First-principles data

formula, symmetry, system, functional, remark, result, observed
PdNi5Ti2, #139, -, DFT (r2SCAN), -, average volume per atom 12.0 Å^3/atom, -
Pt3Ti3GeSi2, #44, -, hybrid DFT (HSE06), -, formation energy -1.10 eV atom⁻¹, -
SnCaAs2, #122, -, DFT (LDA), doubtful: the cell is unstable against strain in DFT, single-crystal elastic constant C11 105.0 GPa; single-crystal elastic constant C12 44.05 GPa; single-crystal elastic constant C13 33.01 GPa; single-crystal elastic constant C33 24.85 GPa; single-crystal elastic constant C44 12.73 GPa, -
magnesite (MgCO3), -, +1.5% equibiaxial strain in (0001), DFT (PBEsol), -, calculated energy band gap 5.01 eV, -
RhLiNa2H6, #164, "under biaxial strain of +1.6% in the (0001) plane, other dimensions fixed", AM05, -, calculated energy band gap 3.03 eV, -
Ge2Sn4SiC, #38, uniaxially strained by +1.6% along [100], hybrid DFT (HSE06), -, calculated energy band gap 0.00 eV, -
TaNO, I41md, -, MS0, -, formation energy -1.93 eV atom⁻¹, -
RhLuF6, #148, -, r2SCAN-L, -, calculated energy band gap 2.21 eV, -
Ga2In2Se3S, #6, -, DFT (PBEsol), -, formation energy -0.42 eV atom⁻¹, -
Cr4VZr, #216, -, DFT (r2SCAN), -, average volume per atom 13.7 Å^3/atom, -
Cd7ZnSe8, P3m1, -, DFT (r2SCAN), -, average volume per atom 28.1 Å^3/atom, -
CdZn5S4Se2, P3m1, -, MS0, doubtful: the cell isn't fully relaxed, calculated lowest direct band-gap energy E_dir 1.901 eV, -
Ti2HfSiC4, #156, "under biaxial strain of +1.6% in the (0001) plane, other dimensions fixed", r2SCAN+D3(BJ)-ATM, -, lowest zone-center optical phonon frequency (negative if imaginary) 81.62 cm⁻¹, -
TeBr3, Cm, -, r2SCAN+D3(BJ), -, calculated energy band gap 2.31 eV, -
CdMgTe2, #115, external pressure of 1 GPa, DFT (r2SCAN), -, average volume per atom 33.6 Å^3/atom, -
Cd3PbSe2S2, #5, -, LAK, doubtful: it includes the strain energy of another functional's geometry, formation energy -0.78 eV atom⁻¹, -
InAg5, #189, -, DFT (r2SCAN), -, electrical resistivity at 300 K 4.5 μΩ cm, -
Ca4NSbTe, #63, -, DFT (r2SCAN), -, hole effective mass (harmonic mean over directions) 0.311 m_e, -
Pd2CaSb, #166, -, PET-OMAD-S (machine-learned potential), -, formation energy -0.75 eV atom⁻¹, -
TeSe2, P41212, -, DFT (r2SCAN), -, a-axis lattice constant 6.397 Å; c-axis length 9.355 Å; theoretical density 4.955 g cm⁻³; average nearest-neighbor distance 2.574 Å, -
MoTa3, #71, fixed Zr3Mo cell, DFT (r2SCAN), -, density of electronic states g(E) within roughly 0.2 eV on either side of the Fermi level 1.028 states/eV per atom; mean Fermi speed 3.931 10⁵ m/s, -
ScS, P63/mmc, -, vdW-DF-C09, -, calculated energy band gap 0.00 eV, "ScS (Fm-3m): band gap = 0 eV (a metal, no gap)"
NiMgP, #187, -, DFT (r2SCAN), -, in-plane ρ_0 × λ (⊥ c) 8.696 10⁻¹⁶ Ω m²; c-axis resistivity–mean free path product 13.75 10⁻¹⁶ Ω m², -
GaZnMg, #194, -, PET-OMat-S (machine-learned potential), -, single-crystal elastic constant C44 9.97 GPa; Poisson's ratio from the Hill-averaged bulk and shear moduli 0.371; polycrystalline longitudinal sound velocity 3.703 km s⁻¹; isotropic aggregate V_S 1.678 km s⁻¹; θ_D from the mean sound velocity 214.6 K, -